Calculated properties

Rb2CrH5 [#123], Cd substitutional on Cr, 1 of 4 replaced
functional: PBEsol+DMFT
remark: not the ground state
maximum PM-phase persistent d-shell moment: 3.353 μB
highest instantaneous on-site magnetic moment of the d electrons: 3.525 μB

BiSbSe2Te [#2], Br substitutional on Se (next to 2 Bi and 1 Sb), 1 of 12 replaced
functional: PBEsol+D3(BJ)
remark: doubtful: it includes the strain energy of another functional's geometry
substitutional energy: -0.46 eV

Sb2AsS2 [#12]
functional: HSE06+D3
volume: 24.0 Å³/atom
measured: volume 24.04 Å³/atom (diffraction)

CsKNH5 [#8]
functional: B3PW91
remark: doubtful: the cell and its end members may not have kept one structure
formation energy referenced to the Cm phases of Cs2NH5 and K2NH5: 7.178 meV/atom

Ca2Zn2SiGe [#187], neutral Ge vacancy, 24-site supercell
functional: rMS-RPBEl
density of states within about 0.4 eV of the Fermi energy: 0.332 states/eV per atom

fcc Co(111), 14.0 Å thick
functional: PBEsol+DMFT
maximum PM-phase persistent d-shell moment: 0.921 μB
highest instantaneous on-site magnetic moment of the d electrons: 1.666 μB
quasiparticle mass renormalization: 2.225

Hf2IrSi2, (100)-cut slab, film thickness ~8 Å, plane indexed on the ordered lattice, Co replacing the outermost Ir atoms
functional: HSE06
magnetic moment per atom: 0.25 μ_B/atom

ZrCuSn [P63mc]
functional: r2SCAN+D3(BJ)-ATM
volume: 18.5 Å³/atom

MoGe5N8 [#6], intermediate pair
functional: r2SCAN
remark: doubtful
total spin moment per cell: 2 μB

LaPd2Sn2(010) [#12], 13.6 Å thick
functional: HSE06
density of states within about 0.2 eV of the Fermi energy: 0.421 states/eV per atom

Au5Cu3 [#65], neutral Cu vacancy (next to 10 Au and 2 Cu), 32-site supercell
functional: r2SCAN+D4
density of states within about 0.4 eV of the Fermi energy: 0.276 states/eV per atom

IrGe(100) [#62], 13.9 Å thick
functional: r2SCAN+D3(BJ)
surface formation energy: 2.62 J/m²

ScZr2Zn6, (10-10)-cut slab, approximately 13 Å in thickness, {11-20}-oriented in the parent hexagonal frame, magnesium in place of the outermost zinc
functional: r2SCAN
density of states within about 0.2 eV of the Fermi energy: 0.771 states/eV per atom

alpha-SnS
functional: HSE06
a-axis lattice constant: 11.38 Å
unit-cell edge length b: 3.962 Å
lattice parameter c: 4.495 Å
measured: a = 11.4, b = 4.091, c = 4.21 Å (diffraction, on the paper's own axes)

Ca2MoN3 [P-1]
functional: PBEsol
B0: 98 GPa

Y3Rh2Au3, (10-10)-cut slab, film thickness ~12 Å, plane indexed on the ordered lattice, Co replacing the outermost Rh atoms
functional: HISS
E_vac − EF: 3.29 eV

orthorhombic AgCNS, Bi substitutional on S, 1 of 8 replaced
functional: r2SCAN
remark: doubtful
lattice parameter c: 4.136 Å

ZrInTe(100) [#139], 4.0 Å thick
functional: HSE12s
density of states within about 0.2 eV of the Fermi energy: 0.908 states/eV per atom

YFe4Sn6(001) [#121], 9.4 Å thick
functional: HSE06
calculated bandgap energy: 0.00 eV

TaPd(100) [#129], 8.2 Å thick
functional: HSE06
density of states within about 0.2 eV of the Fermi energy: 0.960 states/eV per atom

TiNbSi4 [#22]
functional: PET-OMAD-S (machine-learned potential)
G_VRH: 111.8 GPa
E_Hill: 268.2 GPa
Hill-averaged Poisson ratio: 0.199
vL (polycrystal): 7.749 km/s
transverse sound velocity vt of the polycrystalline aggregate: 4.748 km/s
Debye temperature (elastic): 645.6 K

BaSi2 [#191]
functional: rSCAN
density of states within about 0.4 eV of the Fermi energy: 0.517 states/eV per atom

Sr3SiCl2(100) [#71], 12.2 Å thick
functional: r2SCAN
calculated smallest direct gap: 0.334 eV

Rb2FeSe2O6 [#166]
functional: vdW-DF-cx
largest local magnetic moment (spin contribution): 3.614 μB